DFT results

formula	symmetry	system	functional	volume [Å³ per atom]	observed
Na3Hg6Sn4F23	P1	-	DFT (r2SCAN)	18.0	-
Sr$_{2}$H$_{2}$IBr	P4/nmm, no. 129	-	r²SCAN+rVV10	23.5	-
IrTh$_{2}$N$_{2}$	I4/mmm, no. 139	-	DFT (PBEsol)	16.4	-
Sn$_{4}$AuCs$_{3}$	Pmmn, no. 59	-	r²SCAN+rVV10	42.1	-
KSnAs	P63mc	-	DFT (r2SCAN)	31.7	volume = 31.21 Å³/atom (diffraction)
SnIn$_{7}$Ca	Cm, no. 8	-	DFT (r2SCAN)	26.9	-
NaPb3	Pm-3m	-	DFT (r2SCAN)	29.4	volume = 29.13 Å³/atom (diffraction)
Ca$_{3}$BN$_{4}$	Pmmm, no. 47	-	DFT (PBEsol)	14.3	-
HgV2TeO8	P-4	-	DFT (r2SCAN)	18.4	-
Ag2PtBr6	P-3	-	r²SCAN+rVV10	25.3	-
SrCl$_{2}$O$_{4}$	Cm, no. 8	-	DFT (r2SCAN)	16.3	SrCl2O4 (Ccce): volume = 16.28 Å³/atom (293 K, diffraction)
NaHSe	Pmn21	-	DFT (PBEsol)	18.9	-
PtSc$_{3}$O	Pm-3m, no. 221	NSP calculation	DFT (r2SCAN)	16.0	-
Bi$_{3}$Ni$_{3}$Hf$_{2}$	Imm2, no. 44	-	DFT (r2SCAN)	21.6	-
TiLi$_{4}$GeO$_{6}$	C2/c, no. 15	-	DFT (r2SCAN)	8.6	-
TaCsO$_{3}$	Pmma, no. 51	-	DFT (r2SCAN)	19.5	-
Cu$_{2}$MgSi	P6$_{3}$/mmc, no. 194	-	DFT (r2SCAN)	14.2	-
NbMo2Al	P42/mmc	-	DFT (PBEsol)	15.6	-
BaIr2Al9	P6/mmm	-	DFT (r2SCAN)	19.4	-
SnNa$_{2}$I$_{4}$	Fmmm, no. 69	-	DFT (r2SCAN)	38.5	-
GaCuMg	P4/nmm, no. 129	-	DFT (r2SCAN)	16.6	-
Y2ZrN3	Immm	-	DFT (r2SCAN)	13.6	-
Rb$_{2}$KScB$_{2}$O$_{6}$	P-3m1, no. 164	-	hybrid DFT (HSE06)	14.2	-
AgNaTe	Pnma, no. 62	-	DFT (r2SCAN)	25.2	-
PbTl$_{2}$Ca	I4/mmm, no. 139	-	DFT (PBEsol)	27.9	-
XA-type CoFe$_{2}$Si	-	-	DFT (r2SCAN)	10.8	-
Na$_{2}$GeWN$_{4}$	Pmn2$_{1}$, no. 31	-	DFT (r2SCAN)	14.1	-
RuZrSi	P-62m, no. 189	-	r²SCAN+rVV10	15.8	volume = 15.78 Å³/atom (diffraction)
MgK$_{4}$Sb$_{2}$	R-3m, no. 166	-	r²SCAN+rVV10	44.8	-
Be$_{2}$Ni$_{5}$H$_{2}$	P4/mmm, no. 123	-	DFT (r2SCAN)	7.8	-
Mo$_{3}$VLiO$_{12}$	P1, no. 1	-	r²SCAN+rVV10	11.6	-
AlNaTe$_{2}$	Pna2$_{1}$, no. 33	-	r²SCAN+rVV10	31.5	-